{"compound": "Fe6Pt2PdNi", "space_group": "P4mm", "system": "point defect Ru_Fe (site 1 of 6), 4.17% Ru", "method": "r²SCAN", "DOS near E_F (about ±0.4 eV) [states/eV per atom]": 0.668, "spin polarization ratio near the Fermi energy [%]": -57.92, "net spin magnetic moment per cell [μ_B]": 78.53, "highest spin moment of any atom [μ_B]": 3.293}
{"compound": "InAl5", "space_group": "P4/mmm", "system": "Ge substituting for Al (site 1 of 3), 1 in 20", "method": "r²SCAN+SOC", "DOS near E_F (about ±0.4 eV) [states/eV per atom]": 0.390}
{"compound": "Hf2RhNiCu2Al2", "space_group": "P-4m2", "system": "point defect Hf_Rh⁰, 32-atom cell", "method": "DFT-LDA", "DOS near E_F (about ±0.4 eV) [states/eV per atom]": 0.586}
{"compound": "Ti5V3Al2N6", "space_group": "P3m1", "system": "point defect Hf_Ti (site 3 of 5), 20% Hf", "method": "r²SCAN", "DOS near E_F (about ±0.4 eV) [states/eV per atom]": 0.504}
{"compound": "BaScAu", "space_group": "P4/nmm", "system": "point defect Hf_Sc, 1 in 8", "method": "vdW-DF2", "DOS near E_F (about ±0.4 eV) [states/eV per atom]": 1.218}
{"compound": "LaY2Ir7Cu2", "space_group": "C2/m", "method": "r²SCAN", "DOS near E_F (about ±0.4 eV) [states/eV per atom]": 0.675}
{"compound": "Ta4Nb3VW4Mo4", "space_group": "Amm2", "method": "GGA-PBEsol", "DOS near E_F (about ±0.4 eV) [states/eV per atom]": 0.711, "formation energy referenced to the Cmmm phases of TaNbWMo and TaVWMo [meV/atom]": 6.614}
{"compound": "SrMgAlSn2", "space_group": "I-4m2", "system": "Sb substituting for Sn, 1 in 10", "method": "MGGAC", "DOS near E_F (about ±0.4 eV) [states/eV per atom]": 0.275}
{"compound": "Sc5As4Se", "space_group": "Immm", "system": "point defect V_Sc⁰ (site 2 of 3), 30-atom cell", "method": "r²SCAN", "DOS near E_F (about ±0.4 eV) [states/eV per atom]": 0.132}
{"compound": "FeVO4", "space_group": "Pnc2", "method": "GGA-PBEsol", "remark": "not the ground state; doubtful: the moment doesn't fit the electron count, so bands are partly filled on this k-mesh", "DOS near E_F (about ±0.4 eV) [states/eV per atom]": 0.423, "spin polarization ratio near the Fermi energy [%]": -49.29, "highest spin moment of any atom [μ_B]": 3.714, "expt.": "FeVO4 (P-1): ordered moment = 4.51 μB (for Fe, the largest of three sites, along the ellipse's major axis, at 2 K, by neutron diffraction)"}
{"compound": "PtNi7Ge5Si3", "space_group": "Pm", "system": "Fe substituting for Ni (site 2 of 7), 1 in 14", "method": "GGA-PBEsol", "DOS near E_F (about ±0.4 eV) [states/eV per atom]": 0.319}
{"compound": "Mg14InBi", "space_group": "P-6m2", "system": "Ca substituting for Mg (next to 1 Bi, 1 In and 10 Mg), 1 in 42", "method": "r²SCAN", "DOS near E_F (about ±0.4 eV) [states/eV per atom]": 0.394}
{"compound": "Ta2NbW3C6", "space_group": "Cm", "method": "rSCAN", "DOS near E_F (about ±0.4 eV) [states/eV per atom]": 0.498}
{"compound": "ReAl12", "space_group": "Im-3", "system": "point defect In_Al, 4.17% In", "method": "HSE", "DOS near E_F (about ±0.4 eV) [states/eV per atom]": 0.222}
{"compound": "Pd20Te7", "space_group": "R-3", "system": "point defect Mn_Pd (site 3 of 4), 1 in 20", "method": "GGA-PBEsol", "DOS near E_F (about ±0.4 eV) [states/eV per atom]": 0.454, "spin polarization ratio near the Fermi energy [%]": -5.13, "net spin magnetic moment per cell [μ_B]": 4.298, "highest spin moment of any atom [μ_B]": 4.024}
{"compound": "Ti3AuH3", "space_group": "Pm-3n", "system": "point defect Ga_Au, 1 in 4", "method": "PBEsol+SOC", "DOS near E_F (about ±0.4 eV) [states/eV per atom]": 0.574}
{"compound": "Nb2Cr3Si", "space_group": "P63/mmc", "system": "point defect As_Si, 1 in 6", "method": "GGA-PBEsol", "DOS near E_F (about ±0.4 eV) [states/eV per atom]": 0.619}
{"compound": "Ga3NAsSb", "space_group": "Cm", "system": "point defect V_Ga⁰ (site 1 of 3), 36-atom cell", "method": "HSE", "DOS near E_F (about ±0.4 eV) [states/eV per atom]": 0.131}
{"compound": "Ca5Sb3", "space_group": "P63/mcm", "system": "point defect Pb_Sb, 1 in 12", "method": "MS-PBEl", "DOS near E_F (about ±0.4 eV) [states/eV per atom]": 0.254}
{"compound": "NiPtSi2", "space_group": "Pmn21", "method": "OFR2", "DOS near E_F (about ±0.4 eV) [states/eV per atom]": 0.285, "formation energy referenced to the Pnma phases of NiSi and PtSi [meV/atom]": 15.23}
{"compound": "RuSn8", "space_group": "P-62m", "method": "r²SCAN+SOC", "DOS near E_F (about ±0.4 eV) [states/eV per atom]": 0.533}
{"compound": "LaYIrZn", "space_group": "F-43m", "method": "optB88-vdW", "DOS near E_F (about ±0.4 eV) [states/eV per atom]": 0.580}
{"compound": "NbW3S3Se5", "space_group": "P3m1", "system": "P substituting for S (site 1 of 3), 1 in 9", "method": "r²SCAN+D3(BJ)", "DOS near E_F (about ±0.4 eV) [states/eV per atom]": 0.320}
{"compound": "ZrTi3N", "space_group": "Pm-3m", "system": "point defect Zr_Ti⁰, 40-atom cell", "method": "SG4", "DOS near E_F (about ±0.4 eV) [states/eV per atom]": 0.981}
{"compound": "Mo2CrMn3", "space_group": "R-3m", "system": "point defect Ni_Cr, 1 in 4", "method": "r²SCAN", "DOS near E_F (about ±0.4 eV) [states/eV per atom]": 1.193}
{"compound": "CaSb3", "space_group": "C2/m", "system": "point defect O_i⁰, 32-atom cell", "method": "MS-B86bl", "remark": "doubtful: the cells may differ in a second way, such as a distortion that only some of them made, so their differences needn't come from the stated change", "DOS near E_F (about ±0.4 eV) [states/eV per atom]": 0.166}
{"compound": "Sr2Ti2Sb2OF2", "space_group": "I4/mmm", "system": "point defect S_Sb, 1 in 8", "method": "r²SCAN", "DOS near E_F (about ±0.4 eV) [states/eV per atom]": 0.324}
{"compound": "MgLaAgSi2", "space_group": "I-4m2", "system": "neutral Ag vacancy, 25-atom cell", "method": "HSEsol", "DOS near E_F (about ±0.4 eV) [states/eV per atom]": 0.305}
{"compound": "SrCa2YPt", "space_group": "P4/mmm", "method": "HISS", "DOS near E_F (about ±0.4 eV) [states/eV per atom]": 0.662}
{"compound": "RuFeIrSi", "space_group": "F-43m", "system": "point defect Au_Ru, 25% Au", "method": "HSE", "DOS near E_F (about ±0.4 eV) [states/eV per atom]": 0.372, "spin polarization ratio near the Fermi energy [%]": -4.17, "net spin magnetic moment per cell [μ_B]": 18.92, "highest spin moment of any atom [μ_B]": 3.569}
{"compound": "IrPd3Zn4", "space_group": "P4/mmm", "method": "optB88-vdW", "DOS near E_F (about ±0.4 eV) [states/eV per atom]": 0.283}
{"compound": "TiAl3-type TaPd3", "system": "point defect Si_Pd (site 1 of 2), 1 in 27", "method": "HSE", "DOS near E_F (about ±0.4 eV) [states/eV per atom]": 0.277}